{"formula": "YSc2InN4", "sg": "#99", "xc": "GW (G0W0@r²SCAN)", "calculated band-gap energy [eV]": 1.39}
{"formula": "Pb2TiS3Se3", "sg": "#156", "case": "cell parameters taken from Sn2TiS3Se3", "xc": "DFT (LDA)", "average DOS within approximately ±0.2 eV of the Fermi level [states/eV per atom]": 0.291}
{"formula": "monoclinic Cu2GeS3", "sg": "Cc", "case": "+1.6% uniaxial strain along [001]", "xc": "DFT-PBEsol", "remark": "doubtful: the gap is so narrow that the bands may be crossed or inverted", "calculated lowest direct band-gap energy E_dir [eV]": 0.156, "experiment": "unstrained Cu2GeS3 (Cc): band gap = 1.59 eV (exciton photoluminescence)"}
{"formula": "WTiS2Se2", "sg": "#187", "xc": "rVV10", "c33 [GPa]": 53.78, "c44 [GPa]": 8.60, "polycrystalline Poisson's ratio ν (Hill average)": 0.288}
{"formula": "SrO2", "sg": "#71", "case": "at 2.5 GPa", "xc": "PET-MAD-S 1.6 (machine-learned potential)", "cell volume per atom [Å³/atom]": 14.8, "experiment": "SrO2 (I4/mmm) at ambient pressure: volume = 13.76 Å³/atom (diffraction)"}
{"formula": "GaAlS2Se", "sg": "#8", "case": "uniaxial [010] strain of -1.2%", "xc": "GW (G0W0@HSE06)", "calculated band-gap energy [eV]": 3.61}
{"formula": "TaAu", "sg": "#123", "xc": "BLYP", "average DOS within approximately ±0.4 eV of the Fermi level [states/eV per atom]": 0.839}
{"formula": "InGaAl2P4", "sg": "Amm2", "xc": "DFT-HSE06", "calculated band-gap energy [eV]": 2.16}
{"formula": "MgAl2Se4", "sg": "#66", "xc": "DFT-PBEsol", "remark": "without LO-TO splitting", "top zone-centre optical mode [cm-1]": 423}
{"formula": "Ga2CS", "sg": "#122", "case": "under biaxial strain of -3.6% in the (100) plane", "xc": "PBEsol+D3(BJ)", "cell volume per atom [Å³/atom]": 15.0}
{"formula": "Rb2AuH5", "sg": "I4mm", "xc": "DFT-HSE06", "cell volume per atom [Å³/atom]": 20.2}
{"formula": "Bi2OS2", "sg": "#129", "xc": "PET-MAD-S 1.6+D3(BJ) (machine-learned potential)", "cell volume per atom [Å³/atom]": 21.6}
{"formula": "CaLiSn", "sg": "#139", "case": "cell parameters taken from CaLiBi", "xc": "DFT-r2SCAN", "average nearest-neighbor distance [angstrom]": 3.055, "average of the 9 shortest interatomic distances from the Sn site [angstrom]": 3.173}
{"formula": "MoOBr2Cl2", "sg": "#1", "xc": "HSE06+D3(BJ)", "cell volume per atom [Å³/atom]": 24.2}
{"formula": "Sb3GaP4", "sg": "#6", "xc": "SevenNet-0 (machine-learned potential)", "heat of formation [eV per atom]": 0.06}
{"formula": "Al4N3P", "sg": "P-43m", "case": "at 12 GPa", "xc": "DFT-r2SCAN", "unit-cell parameter a [angstrom]": 4.551, "crystallographic density Dx [g cm⁻³]": 3.188, "average nearest-neighbor distance [angstrom]": 1.947, "shortest Al nearest-neighbour distance [angstrom]": 1.917, "maximum first-shell bond length around aluminum [angstrom]": 2.154, "volume change [%]": -6.276}
{"formula": "YTi2Al9", "sg": "#164", "xc": "DFT (LDA)", "average DOS within approximately ±0.4 eV of the Fermi level [states/eV per atom]": 0.462, "mixing enthalpy with respect to Pm-3m YAl3 and Pm-3m TiAl3 [meV per atom]": 25.02}
{"formula": "TiIrGe", "sg": "P-6m2", "xc": "HISS+SOC", "calculated band-gap energy [eV]": 0.00, "experiment": "TiIrGe (Pnma): band gap = 0 eV (a metal, no gap)"}
{"formula": "antifluorite K2S", "xc": "PET-OMAD-S (machine-learned potential)", "polycrystalline longitudinal sound velocity [km s⁻¹]": 4.248, "transverse elastic wave velocity in the polycrystal [km s⁻¹]": 2.394, "Debye temperature derived from elastic moduli [K]": 247.5}
{"formula": "Al2GeS", "sg": "I-42d", "xc": "DFT (LDA)", "calculated band-gap energy [eV]": 1.06}
{"formula": "CaPdAgZn", "sg": "#160", "xc": "r²SCAN+SOC", "heat of formation [eV per atom]": -0.42}
{"formula": "Ge5SSe3Te", "sg": "#107", "xc": "vdW-DF-cx", "directionally averaged hole effective mass (harmonic mean) [m_e]": 0.108}
{"formula": "CaTaO3", "sg": "P4/mbm", "xc": "DFT (LDA)", "c33 [GPa]": 500.4, "c44 [GPa]": 52.91, "highest Γ-point phonon frequency of the simulation cell [cm-1]": 727.4, "polycrystalline Poisson's ratio ν (Hill average)": 0.312, "polycrystalline longitudinal sound velocity [km s⁻¹]": 6.374, "transverse elastic wave velocity in the polycrystal [km s⁻¹]": 3.329}
{"formula": "Sc4HfTiIn6", "sg": "#139", "xc": "DFT-r2SCAN", "calculated band-gap energy [eV]": 0.00}
{"formula": "BaAu2SiSe2Te2", "sg": "#5", "case": "cell parameters taken from BaAg2SiSe2Te2", "xc": "DFT-HSE06", "average nearest-neighbor distance [angstrom]": 2.567, "average of the 5 shortest interatomic distances from the Au site [angstrom]": 2.891}
{"formula": "Ti2WNbC4", "sg": "#99", "xc": "DFT-r2SCAN", "average DOS within approximately ±0.2 eV of the Fermi level [states/eV per atom]": 0.344}
{"formula": "Ag2CdSiSeTe3", "sg": "#8", "case": "under biaxial strain of -3.6% in the (100) plane", "xc": "DFT-PBEsol", "cell volume per atom [Å³/atom]": 27.8}
{"formula": "Ga3AlN3Sb", "sg": "#38", "xc": "MACE-MPA-0 (machine-learned potential)", "heat of formation [eV per atom]": -0.18}
{"formula": "NaGaIn2F6", "sg": "#166", "xc": "PET-MAD-S 1.6 (machine-learned potential)", "remark": "without LO-TO splitting", "top zone-centre optical mode [cm-1]": 518}
{"formula": "MnPtO3", "sg": "#148", "xc": "vdW-DF-cx", "calculated lowest direct band-gap energy E_dir [eV]": 1.002}
{"formula": "L12 FePd3", "sg": "Pm-3m", "case": "+1.5% biaxial strain in the (110) plane", "xc": "DFT-PBEsol", "cell volume per atom [Å³/atom]": 14.3}
{"formula": "MnCN2", "sg": "#166", "xc": "WC", "net magnetic moment μ [Bohr magnetons per atom]": 0.00}